CoNi$_2$Si$_6$ (I4/mmm) ([100] axis strained uniaxially by -1%) was studied in DFT (PBE), where its volume equals 13.1 Å³/atom.
When GaN (P63mc) at ambient pressure is measured, the volume is 11.52 Å³/atom (diffraction). Within SevenNet-0 (machine-learned potential), zinc-blende gallium(III) nitride (pressurized to 2 GPa) is found to have a volume of 11.6 Å³/atom.
TaNiAl2 (I-4m2) (-1.5% uniaxial strain along [001]) was studied in EAM (force field) (remark: doubtful: it relaxed to a cell whose proportions differ from the given one's by over 8%), where its volume equals 15.2 Å³/atom.
MnRhNiPb (F$\bar{4}$3m) was studied in DFT (PBEsol), where its volume equals 14.9 Å³/atom.
Mg2ZnO3 (P63mc) was studied in rigid-ion Morse (force field), where its volume equals 11.9 Å³/atom.
Measurements on ScI3O9 (R-3) find a volume of 14.67 Å³/atom (diffraction). Within SevenNet-0 (machine-learned potential), ScI$_3$O$_9$ (P6$_3$) is found to have a volume of 16.6 Å³/atom.
Experimentally, SiO2 (P41212) has a volume of 14.35 Å³/atom (diffraction). Within non-SCC DFTB (tight binding), low cristobalite (silicon dioxide) is found to have a volume of 13.5 Å³/atom.
ordered Nb$_{0.5}$Ta$_{0.5}$C (R3m) was studied in DFT (PBEsol), where its volume equals 13.8 Å³/atom.
Within PET-OMat-S (machine-learned potential), SnGe2Te3 (I4/mmm) is found to have a volume of 29.1 Å³/atom.
Ta$_6$O (C2/m) was studied in DFT (PBEsol), where its volume equals 16.0 Å³/atom.
Within DFT-LDA, TiCoSi4 (Amm2) is found to have a volume of 12.5 Å³/atom.
Within r2SCAN meta-GGA, ordered Ge$_{0.125}$Si$_{0.875}$ (Pmm2) is found to have a volume of 20.4 Å³/atom.
Within Stillinger-Weber (force field), ordered CdSe$_{0.5}$S$_{0.5}$ (F$\bar{4}$3m) is found to have a volume of 26.2 Å³/atom.
Experimentally, unstrained Mo3Ga (Pm-3n) has a volume of 15.06 Å³/atom (40 K, diffraction). Within DFT (PBE), A15 Mo$_3$Ga (biaxially strained by -2% in the (001) plane) is found to have a volume of 14.9 Å³/atom.
TiGeO4 (Cmmm) was studied in DFT (PBE), where its volume equals 10.3 Å³/atom.
RuFe$_2$Pd (P4/mmm) (pressurized to 4 GPa) was studied in DFT (PBEsol) (remark: doubtful), where its volume equals 12.7 Å³/atom.
Within DFT (PBEsol), Pb$_3$HfTi$_2$O$_9$ (Cmmm) (pressurized to 6 GPa) is found to have a volume of 12.3 Å³/atom.
Cs$_2$AgGaCl$_6$ (Fm$\bar{3}$m) was studied in DFT (PBE), where its volume equals 28.5 Å³/atom.
Within r2SCAN meta-GGA, Ga3AlIn2N6 (P31m) is found to have a volume of 12.5 Å³/atom.
Within r2SCAN meta-GGA, MgZn$_2$Te$_3$ (Imm2) is found to have a volume of 30.3 Å³/atom.
Within vdW-DF, Pb$_4$Sn$_3$Se$_7$ (R$\bar{3}$m) is found to have a volume of 31.4 Å³/atom.
Within MACE-MPA-0 (machine-learned potential), NbVCSi (R3m) is found to have a volume of 13.1 Å³/atom.
Within PBE+D3, Ag$_2$PbSiO$_4$ (Pmmm) is found to have a volume of 12.9 Å³/atom.
Within RPBE, ScZnTlC$_2$ (P$\bar{4}$m2) is found to have a volume of 18.4 Å³/atom.